First-principles data

TaNb2MoS8 in P-6m2 was studied in DFT (LDA), where its density of states within about 0.4 eV of the Fermi level equals 0.537 states/eV per atom and its largest spin moment on one atom equals 0.000 μB. Within DFT-PBEsol, Cd substituting for In (6-fold site) in MgIn2O4 in Imma (1 in 8) is found to have a substitution energy of 2.98 eV. The (001) surface of scheelite-type ScVO4 in I41/a (5.3 Å film) was studied in DFT-HSE06, where its theoretical smallest direct gap equals 4.722 eV. In experiments on bulk ScVO4 (I41/amd), the optical gap is 3.49 eV (77 K, lowest band of the luminescence excitation spectrum). Within DFT-r2SCAN, AuAg$_{6}$In$_{2}$ in C2/m, No. 12 is found to have a mean distance from Ag to its 12 nearest neighbours of 2.955 Å. Within PBEsol+DMFT, Ni3Si in Pm-3m is found to have a largest lasting moment of a d shell in the paramagnet of 0.073 μB and a largest instantaneous moment of a d shell of 1.002 μB. The (010) face of Ti$_{3}$C$_{2}$O in C2/m, No. 12 (13.6 Å thick film) was studied in HISS, where its density of states within about 0.2 eV of the Fermi level equals 0.266 states/eV per atom. Within DFT-HSE06, the (100) face of LaIrPdGa$_{2}$ in P4/nmm, No. 129 (8.5 Å thick film) is found to have a work function of 3.73 eV. Zr$_{5}$Ta$_{3}$Co$_{2}$Ni$_{2}$ in Cm, No. 8 was studied in EAM (force field), where its shear modulus (Hill average) equals 51.80 GPa, its Young's modulus (Hill average) equals 139.4 GPa, its highest zone-centre vibration of the computed cell equals 291.9 cm⁻¹, its energy of mixing from Ta4CoNi and Zr4CoNi in the Cmme structure equals -74.39 meV/atom, its Poisson's ratio (Hill average) equals 0.346 and its longitudinal speed of sound in a polycrystal equals 4.679 km/s. The (001) face of HfGe in Fm$\bar{3}$m, No. 225 (16.1 Å thick film) was studied in optB88-vdW, where its surface energy equals 1.12 J/m². Pt-site Ta ($\mathrm{Ta_{Pt}}$) in B20 PtAl in P2$_{1}$3, No. 198 (1-in-32 replacement) was studied in OFR2 (remark: doubtful: it includes the strain energy of another functional's geometry), where its substitution energy equals 3.34 eV. Within DFT-PBEsol, the (10-10) surface of HfAgZn in P-62m (6.7 Å film) is found to have a mean distance to the nearest neighbour of 2.751 Å, a distance between the film's outermost nuclei of 4.762 Å and a shortest distance between two atoms of 2.681 Å. Within r²SCAN+rVV10, a neutral Kr interstitial in K7TaAs4 in Pmn21 (24-atom cell, from the pure elements) is found to have a defect formation energy of 1.27 eV. C-site B ($\mathrm{B_{C}}$) (site 1 of 2) in shortite Na$_{2}$Ca$_{2}$C$_{3}$O$_{9}$ (1-in-6 replacement) was studied in DFT-PBEsol, where its substitution energy equals -0.22 eV. ordered LaPSe$_{0.25}$S$_{0.75}$ in Pmn2$_{1}$, No. 31 was studied in DFT-PBEsol, where its volume equals 22.6 Å³ per atom. Within DFT-r2SCAN, the (100) surface of MgPd8 in I4/mmm (8.3 Å film) is found to have a work function of 4.59 eV. The (11$\bar{2}$0) face of InSbSnS in R3m, No. 160 (7.1 Å thick film) was studied in DFT-r2SCAN, where its electron affinity equals 3.97 eV.